{"formula": "Sc2NiAg", "sg": "P4/mmm", "xc": "PET-OMat-S (machine-learned potential)", "bulk modulus B_0 [GPa]": 88}
{"formula": "NiZrGe", "sg": "P4/nmm, tetragonal", "xc": "HSE", "remark": "doubtful: it includes the strain energy of another functional's geometry", "heat of formation [eV per atom]": -0.8}
{"formula": "half-Heusler PdZrGe", "case": "Hf-on-Zr substitution, substituted fraction x = 1/8", "xc": "GW (G0W0 from r²SCAN)", "calculated largest gap near E_F [eV]": 1.008, "calculated energy separation between the highest filled and lowest empty states [eV]": 1.008}
{"formula": "TiNaCs2Br6", "sg": "Fm-3m, cubic", "case": "(110) surface, thickness t = 7.7 Å", "xc": "GGA-PBEsol", "highest spin magnetic moment among all atomic sites [μ_B]": 0.858}
{"formula": "HfNi6Ge6", "sg": "P6/mmm", "case": "(10-11) surface, 11.4 Å film", "xc": "PET-OMat-S (machine-learned potential)", "surface formation energy [J/m^2]": 1.1}
{"formula": "TiSiNbGe3", "sg": "C2, monoclinic", "case": "neutral Ge-site vacancy (next to 6 Ge, 2 Nb, 3 Si and 3 Ti), 36-atom cell, chemical potentials of the pure elements", "xc": "PET-MAD-S 1.6 (machine-learned potential)", "energy of formation [eV]": 1.4}
{"formula": "MgAl2B6", "sg": "P6/mmm", "case": "(10-10) surface, 4.5 Å film", "xc": "MS-B86bl", "work function φ [eV]": 4.9}
{"formula": "BiInAu", "sg": "P3m1, trigonal", "case": "neutral Au interstitial, 36 atoms/cell", "xc": "HSE", "electronic DOS in a window of about ±0.4 eV centered on the Fermi energy [states/eV per atom]": 0.344}
{"formula": "Sc2ZrS3", "sg": "P63/mmc", "case": "Ti substituting for Zr, 1 in 6", "xc": "N12", "remark": "doubtful: it includes the strain energy of another functional's geometry", "substitutional energy [eV]": 0.7}
{"formula": "Cu2InGaO4", "sg": "Imm2", "xc": "PBEsol0", "calculated largest gap near E_F [eV]": 2.727, "calculated energy separation between the highest filled and lowest empty states [eV]": 2.727}
{"formula": "Sn5S6Se4", "sg": "C2/m, monoclinic", "case": "freestanding sheet, 1L", "xc": "LDA", "E_vac − E_VBM [eV]": 6.4}
{"formula": "TiV2Se6", "case": "neutral Ti-on-V antisite in a sheet, 27-atom cell, from the pure elements", "xc": "SevenNet-0 (machine-learned potential)", "energy of formation [eV]": -1.4}
{"formula": "Sn3Ni2RhLa3", "sg": "P-62m, hexagonal", "case": "(10-10) surface, thickness t = 19.2 Å", "xc": "r²SCAN", "surface formation energy [J/m^2]": 1.1}
{"formula": "ReSr2BaO6", "sg": "I4/m, tetragonal", "xc": "r²SCAN", "density ρ [g/cm3]": 6.277, "average nearest-neighbor distance [angstrom]": 2.113, "a-axis lattice constant [angstrom]": 5.965, "length of lattice vector c [angstrom]": 8.844, "average distance from Ba to its 6 nearest neighbors [angstrom]": 2.546, "average distance from Sr to its 6 nearest neighbors [angstrom]": 2.744}
{"formula": "RhNbBaAs2", "sg": "I-4m2, tetragonal", "case": "(100) surface, thickness t = 6.1 Å", "xc": "HSE", "calculated energy gap [eV]": 0.0}
{"formula": "Ag4Br3I", "sg": "I-42m", "case": "neutral Br vacancy (site 2 of 2), 32-atom cell", "xc": "mTASK", "highest spin magnetic moment among all atomic sites [μ_B]": 0.064}
{"formula": "In6Cu7", "sg": "R-3m, rhombohedral", "case": "(10-11) surface, thickness t = 13.3 Å", "xc": "HSEsol", "electronic DOS in a window of about ±0.2 eV centered on the Fermi energy [states/eV per atom]": 0.239}
{"formula": "InTi4C2P", "sg": "P-6m2, hexagonal", "case": "(11-20) surface, thickness t = 6.2 Å", "xc": "GGA-PBEsol", "work function φ [eV]": 3.7}
{"formula": "BiTi3", "sg": "C2, monoclinic", "case": "neutral Ti-site vacancy (8-fold site), 32 atoms/cell", "xc": "GGA-PBEsol", "electronic DOS in a window of about ±0.4 eV centered on the Fermi energy [states/eV per atom]": 1.126}
{"formula": "Zn2CdSe2Te", "sg": "P3m1, trigonal", "xc": "GGA-PBEsol", "calculated energy gap [eV]": 0.5}
{"formula": "plutonium(III) hydride", "sg": "P6_3/mmc, hexagonal", "case": "Y-on-Pu substitution, substituted fraction x = 1/6", "xc": "r²SCAN", "remark": "not the ground state", "electronic DOS in a window of about ±0.4 eV centered on the Fermi energy [states/eV per atom]": 0.298, "spin polarisation near the Fermi level [%]": 94.97, "total magnetic moment per cell [μ_B]": 24.98, "highest spin magnetic moment among all atomic sites [μ_B]": 4.916}
{"formula": "AlZnPdRh", "sg": "P4mm, tetragonal", "case": "(110) surface, thickness t = 10.7 Å", "xc": "LDA", "electronic DOS in a window of about ±0.2 eV centered on the Fermi energy [states/eV per atom]": 0.330}
{"formula": "RbScGeCl6", "sg": "P312", "case": "(11-20) surface, 13.3 Å film", "xc": "HSE", "calculated smallest direct gap [eV]": 4.453}
{"formula": "RuIr3Co", "sg": "C2/m", "xc": "vdW-DF2", "electronic DOS in a window of about ±0.2 eV centered on the Fermi energy [states/eV per atom]": 1.049, "spin polarisation near the Fermi level [%]": -5.16, "highest spin magnetic moment among all atomic sites [μ_B]": 1.512}
{"formula": "D022-Ni3Ti", "observed": "Ni3Ti (P63/mmc): volume = 11.67 Å³/atom (diffraction)", "xc": "MEAM (force field)", "V/N [Å^3/atom]": 12}
{"formula": "ZrNbCAs", "sg": "P-3m1", "case": "(11-20) surface, 6.7 Å film", "xc": "HSE", "remark": "doubtful: the differences between the cells may be largely numerical noise or rounding", "work function φ [eV]": 4.0}
{"formula": "Zn8SSe7", "sg": "R3m, rhombohedral", "xc": "HSE", "a-axis lattice constant [angstrom]": 4.008, "length of lattice vector c [angstrom]": 78.50}
{"formula": "In2PAs", "sg": "Pca2_1, orthorhombic", "case": "(100) surface, thickness t = 7.3 Å", "xc": "GW (G0W0 from r²SCAN)", "calculated energy gap [eV]": 2.4}
{"formula": "ZnCuMg4", "sg": "I422, tetragonal", "case": "(100) surface, thickness t = 6.5 Å", "xc": "optB88-vdW", "work function φ [eV]": 3.6}
{"formula": "BaV3O8", "sg": "P21/m", "case": "S substituting for O (site 3 of 6), 1 in 32", "xc": "GGA-PBEsol", "substitutional energy [eV]": 3.7}
{"formula": "Cd4BeTe5", "sg": "Imm2, orthorhombic", "xc": "HSE", "a-axis lattice constant [angstrom]": 4.482, "b [angstrom]": 22.57, "length of lattice vector c [angstrom]": 6.396, "density ρ [g/cm3]": 5.629, "average nearest-neighbor distance [angstrom]": 2.682, "minimum distance between any two atoms [angstrom]": 2.442}
{"formula": "Al4NiCoIr2", "sg": "P4/mmm, tetragonal", "case": "Fe-on-Ni substitution, substituted fraction x = 1/4", "xc": "r²SCAN", "substitutional energy [eV]": 0.8}